At the r2SCAN+rVV10 level, W2GeSi3 (No. 38) shows a computed band-gap energy of 0.00 eV.

At the LDA level, BaMoS3 (No. 194) (ε_biax = +1.6% in the (11-20) plane) shows a computed band-gap energy of 0.00 eV.

At the PBEsol level, AlGaAs2 (No. 156) shows a computed band-gap energy of 0.70 eV.

According to GW (G₀W₀@PBE), cubic RbCdF3 (No. 221) (shear strain of +1.5% between the [001] and [110] directions) has a computed band-gap energy of 6.06 eV.

Experimentally, CsAu (Pm-3m) has an optical gap of 2.6 eV (optical absorption). At the B3LYP level, CsCl-type CsAu (Pm-3m) shows a computed band-gap energy of 1.95 eV.

Experimentally, unstrained PtS2 (P-3m1) has a band gap of 0.95 eV. At the PBEsol level, PtS2 (No. 227) (in the unit cell of SnS2) shows a computed band-gap energy of 1.11 eV.

At the r2SCAN level, MgCdTe2 (No. 156) (shear strain of +3% between the [1-100] and [0001] directions) shows a computed band-gap energy of 1.74 eV.

At the HSE06@PBE level, Rb2TaNbO6 (No. 25) (at 10 GPa) shows a computed band-gap energy of 3.75 eV.

At the PBEsol level, PbCdSeTe (No. 160) shows a computed band-gap energy of 0.00 eV.

At the r2SCAN level, Ag2GaAlO4 (No. 164) shows a computed band-gap energy of 1.51 eV.

According to optB88-vdW, BiTaSe4 (No. 8) (ε_biax = +2% in the (100) plane) has a computed band-gap energy of 0.00 eV.

At the LDA level, delafossite AuAlO2 (No. 166) shows a computed band-gap energy of 0.76 eV.

In the lab, Si0.5Ge0.5 (alloy, amorphous) shows an optical gap of 1.43 eV (film, hydrogenated a-Si,Ge:H, about 50 at.% Ge, magnetron sputtered, Tauc plot). At the PBE0@PBE level, zincblende SiGe (ε_biax = +1.5% in the (001) plane, all other strains zero) shows a computed band-gap energy of 1.57 eV.

At the GFN1-xTB (tight binding) level, SnSi7 (Cm) shows a computed band-gap energy of 0.17 eV.

Experimentally, unstrained SnO (P4/nmm) has a band gap of 0.7 eV (indirect, optical absorption). According to LDA, romarchite (SnO) (ε_biax = -2% in the (001) plane) has a computed band-gap energy of 0.00 eV.

At the LDA level, a sheet of LuLaTe6 shows a computed band-gap energy of 0.00 eV.